Cu<sub>2</sub>Pb<sub>3</sub>Se<sub>2</sub>Te<sub>3</sub> in R3m, no. 160 | HSE06 | calculated band gap: 0.00 eV
Cd3Hg3Se5Te in P3m1 | TASK (remark: doubtful: so small a gap may close between the k-points) | calculated band gap: 0.04 eV
intermetallic CdZrZn in P4/nmm, no. 129 | AM05 | calculated band gap: 0.00 eV
intermetallic LaIrGa<sub>5</sub> in P4/mmm, no. 123, cell parameters taken from LaCoGa<sub>5</sub> | HSE06 | calculated band gap: 0.00 eV
intermetallic ZrTiAg in P4/nmm, no. 129 | PBEsol | calculated band gap: 0.00 eV
Al<sub>2</sub>AsIn<sub>4</sub>PSb<sub>4</sub> in C2, no. 5 | HSE06 | calculated band gap: 0.67 eV
Cu<sub>3</sub>S<sub>3</sub>TaTe in R3m, no. 160 | GW (G0W0@HSE06) | calculated band gap: 2.81 eV
rhombohedral LaGaO3 in R-3c | HSE06 | calculated band gap: 5.50 eV; vs observed: LaGaO3 (Pnma): band gap = 4.4 eV